First-principles data

Calculations on HfTiAu2 [No. 99] (-0.75% biaxial strain in the (001) plane) with HSE12 yield a density of states within about 0.2 eV of the Fermi energy of 0.354 states/eV per atom, a ⟨v_F⟩ of 6.200 10⁵ m/s, an energy relative to the unstrained structure of 1.378 meV/atom and an average of the two in-plane principal stresses (tension taken as positive) of -1.663 GPa.

With Stillinger-Weber (force field), we obtain for zincblende cadmium(II) selenide (-1.5% uniaxial strain along [111]) an energy relative to the unstrained structure of 1.721 meV/atom and a σ (uniaxial, tension positive) of -1.323 GPa.

Calculations on ScClBr2 [No. 12] with HSE06+D3 yield a highest phonon frequency at q = 0 for the cell used in the calculation of 330.0 cm-1.

With N12, we obtain for PdAgZn2 [No. 225] a density of states within about 0.2 eV of the Fermi energy of 0.310 states/eV per atom, a ⟨v_F⟩ of 11.48 10⁵ m/s, a Hill shear modulus of 27.20 GPa, a Hill Young's modulus E_H of 76.03 GPa, a second-order elastic constant C11 of 130.7 GPa and a second-order elastic constant C12 of 120.5 GPa.

With DFT-HSE06, we obtain for wurtzite beryllium telluride (-0.75% biaxial strain in the (11-20) plane) a calculated direct band gap of 3.510 eV, an energy relative to the unstrained structure of 1.166 meV/atom and an average of the two in-plane principal stresses (tension taken as positive) of -1.086 GPa. When unstrained BeTe (F-43m) is measured, the smallest direct gap is 4.1 eV (298 K).

Calculations on NaCaInF6 [No. 143] with MS2 (remark: doubtful: it includes the strain energy of another functional's geometry) yield an enthalpy of formation of -2.97 eV atom⁻¹.

Calculations on Mg2HgZn5Te8 [P3m1] with DFT-r2SCAN yield a V/N of 30.7 Å3/atom.

With DFT-HSE06, we obtain for Ca4AsSe2Cl [No. 139] a calculated energy gap of 2.31 eV.

Calculations on 1T-niobium(IV) telluride (at 2 GPa) with HSE06+D3(BJ) yield a calculated energy gap of 0.00 eV. Experimentally, NbTe2 (C2/m) at ambient pressure has a band gap of 0 eV (a metal, no gap).

Calculations on CaTaN2 [No. 166] with DFT-PBEsol yield a V/N of 11.8 Å3/atom.

With DFT-PBEsol, we obtain for Hf6PtAl2 [No. 189] (-2% biaxial strain in the (11-20) plane) a lowest ω_opt(Γ) (< 0 if imaginary) of 79.78 cm-1.

With DFT-PBEsol, we obtain for Mg3Be3Se4Te2 [No. 156] a calculated direct band gap of 1.173 eV.